TiZr2Cu (#99) by PBEsol -> V/N 18.0 Å³/atom
Cd8S6TeSe (#6) by r²SCAN -> V/N 27.0 Å³/atom
Ga3Al3P4N2 (#156) by PET-OMAD-S (machine-learned potential) -> V/N 16.8 Å³/atom
NaSn2As2 (#166), uniaxial strain ∥ [1-100]: -1.5% by r²SCAN -> V/N 25.8 Å³/atom; vs measured: unstrained NaSn2As2 (R-3m): volume 25.55 Å³/atom (diffraction)
Rb3TeO3F3 (#146) by LDA -> V/N 17.8 Å³/atom
SrTiO3 (#87), (001) biaxial strain, ε = -2% by PET-OMAD-S (machine-learned potential) -> V/N 13.6 Å³/atom; vs measured: unstrained SrTiO3 (Pm-3m): volume 11.91 Å³/atom (diffraction)
Ni2VPO7 (#8), parallel spin configuration by N12 (remark: doubtful: the cell isn't fully relaxed) -> V/N 10.7 Å³/atom
NaBrF (#139) by r²SCAN -> V/N 19.2 Å³/atom